DFT results

With HSE06, we obtain for CuZnAs (P63mc) a B0 of 75 GPa.

With r2SCAN+D3(BJ), we obtain for intermetallic Mg2WRh3 (P4/mmm, #123) an average volume per atom of 14 Å^3/atom.

With PET-OMat-S (machine-learned potential), we obtain for Ir2CoAl3 (P4/mmm) a C44 of 126.2 GPa, a Hill-averaged Poisson ratio of 0.264, a polycrystalline longitudinal elastic wave velocity vl of 5.724 km/s, a polycrystalline shear wave velocity of 3.241 km/s and a Debye temperature from elastic wave velocities of 456.0 K.

Measurements on MoSnO4 (P213) find a = 7.263 Å (powder XRD). Calculations on the molybdenum tin oxide MoSnO4 (P213, #198) with HSE06 yield a unit-cell parameter a of 7.565 angstrom, a volumetric mass density of 4.274 g/cm³, a nearest-neighbor distance averaged over all atoms of 1.816 angstrom and a Sn–neighbour distance averaged over the 3 closest atoms of 2.160 angstrom.

Calculations on germanium(IV) sulfide (P3121, #152) (under biaxial strain of +1.5% in the (0001) plane) with HISS yield a computed minimum direct band gap of 3.643 eV, a ΔE vs. the undeformed cell of 2.075 meV per atom and an average in-plane stress (tensile positive) of 0.940 GPa.

With PBEsol, we obtain for Mg2RuPtCu4 (I4/mmm) a B0 of 148 GPa.

Calculations on intermetallic Ta2CoAl3 (R-3m, #166) ([11-20] axis strained uniaxially by -0.5%) with TM yield an average volume per atom of 14 Å^3/atom.

With r2SCAN, we obtain for FeCuN (P4/nmm) (remark: doubtful) a G_Hill of 65.30 GPa, an E_Hill of 172.7 GPa, a C11 of 310.8 GPa, a C12 of 126.7 GPa, a C13 of 116.2 GPa and a C33 of 178.6 GPa.